{"compound": "WNbSe4", "space_group": "C2/m, #12", "method": "PBE+D3(BJ)", "E_f [eV/atom]": -0.7}
{"compound": "CdSiS3", "space_group": "P3m1, #156", "method": "PBE+D3(BJ)", "E_f [eV/atom]": -0.4}
{"compound": "HgZn2S2Se", "space_group": "P3m1", "method": "MACE-MPA-0+D3(BJ) (machine-learned potential)", "E_f [eV/atom]": -0.6}
{"compound": "orthorhombic calcium chloride", "space_group": "Pnnm, #58", "expt.": "formation enthalpy = -795.4 kJ/mol, or -2.748 eV/atom (quoted from a thermochemical compilation)", "method": "PBEsol", "remark": "doubtful: it includes the strain energy of another functional's geometry", "E_f [eV/atom]": -2.4}
{"compound": "MoSeTe", "space_group": "R3m, #160", "system": "nanosheet, number of layers: 1", "method": "LDA", "remark": "doubtful: it includes the strain energy of another functional's geometry", "E_f [eV/atom]": -0.4}
{"compound": "B1 cesium chloride", "expt.": "CsCl (B2, Pm-3m): formation enthalpy = -432.9 kJ/mol (298 K)", "method": "PBEsol", "E_f [eV/atom]": -2.0}
{"compound": "Ga3P3H2", "space_group": "R3m", "method": "optB88-vdW", "remark": "doubtful: it includes the strain energy of another functional's geometry", "E_f [eV/atom]": -0.2}
{"compound": "Mg2BaN2", "space_group": "P2/m, #10", "method": "PET-OMAD-S (machine-learned potential)", "E_f [eV/atom]": -0.4}
{"compound": "ZnSiN2 (zinc silicon nitride)", "space_group": "R3m, #160", "method": "PET-OMAD-S+D3(BJ) (machine-learned potential)", "E_f [eV/atom]": -0.7}
{"compound": "AlInCaO4", "space_group": "R3m, #160", "method": "MACE-MPA-0 (machine-learned potential)", "E_f [eV/atom]": -2.5}
{"compound": "tetragonal strontium hafnate", "expt.": "SrHfO3 (monoclinic): formation enthalpy = -1827 kJ/mol", "method": "PBE", "remark": "doubtful: it includes the strain energy of another functional's geometry", "E_f [eV/atom]": -3.4}
{"compound": "HfSeTe", "space_group": "P3m1", "system": "sheet, 1 layer", "method": "PBE+D3(BJ)", "E_f [eV/atom]": -1.0}
{"compound": "SnGeBi2Te5", "space_group": "P1, #1", "method": "LDA", "remark": "doubtful: it includes the strain energy of another functional's geometry", "E_f [eV/atom]": -0.1}
{"compound": "ordered PdSi0.5Ge0.5", "space_group": "Pmc21, #26", "method": "PBEsol", "E_f [eV/atom]": -0.6}
{"compound": "Cs2SnI6", "space_group": "Fm-3m", "method": "PET-OMat-S (machine-learned potential)", "E_f [eV/atom]": -1.1}
{"compound": "Al2Ga3InP6", "space_group": "P3m1, #156", "method": "PET-OMat-S (machine-learned potential)", "E_f [eV/atom]": -0.4}
{"compound": "NbC (niobium monocarbide)", "space_group": "P63/mmc, #194", "expt.": "NbC (cubic face-centered, Fm-3m): formation enthalpy = -33.7 kcal/mol", "method": "MACE-MPA-0 (machine-learned potential)", "E_f [eV/atom]": -0.5}
{"compound": "ordered InSe0.5S0.5", "space_group": "Cm, #8", "method": "PBE+D3(BJ)", "E_f [eV/atom]": -0.5}
{"compound": "ZrTe5 (zirconium pentatelluride)", "space_group": "Cmcm, #63", "method": "rev-vdW-DF2", "E_f [eV/atom]": -0.5}
{"compound": "ordered YIn0.5Ga0.5O3", "space_group": "R3, #146", "method": "LDA", "E_f [eV/atom]": -2.9}
{"compound": "PtHfS4", "space_group": "P2/m, #10", "method": "PET-OMat-S (machine-learned potential)", "remark": "doubtful: it includes the strain energy of another functional's geometry", "E_f [eV/atom]": -0.9}
{"compound": "PbSn5S4Se2", "space_group": "Amm2, #38", "method": "r2SCAN+rVV10", "E_f [eV/atom]": -0.5}
{"compound": "SnHfSrBaO6", "space_group": "P2/m, #10", "method": "LDA", "remark": "doubtful: it includes the strain energy of another functional's geometry", "E_f [eV/atom]": -3.2}
{"compound": "In3AlGa2P3As3", "space_group": "Cm", "method": "PBEsol", "E_f [eV/atom]": -0.3}
{"compound": "Bi3Sb3Se5S4", "system": "sheet", "method": "PBE", "E_f [eV/atom]": -0.3}
{"compound": "Mo3SSe3Te2", "space_group": "Cm", "method": "PBE+D3(BJ)", "E_f [eV/atom]": -0.6}
{"compound": "Zn5CdSe5Te", "space_group": "Cm, #8", "method": "MS2", "remark": "doubtful: it includes the strain energy of another functional's geometry", "E_f [eV/atom]": -0.6}
{"compound": "SnC3Si12", "space_group": "P3m1, #156", "method": "PET-OMat-S (machine-learned potential)", "E_f [eV/atom]": 0.3}
{"compound": "ordered Al0.625In0.375P0.5As0.25Sb0.25", "space_group": "Cm, #8", "method": "r2SCAN", "remark": "doubtful: it includes the strain energy of another functional's geometry", "E_f [eV/atom]": -0.4}
{"compound": "GaAlP2", "space_group": "I-42d", "method": "PBEsol", "E_f [eV/atom]": -0.5}
{"compound": "MnWAs", "space_group": "P4/nmm, #129", "method": "PBE", "E_f [eV/atom]": 0.2}
{"compound": "ordered Mg5Al0.5In1.5", "space_group": "Cm, #8", "method": "LDA", "remark": "doubtful: it includes the strain energy of another functional's geometry", "E_f [eV/atom]": -0.1}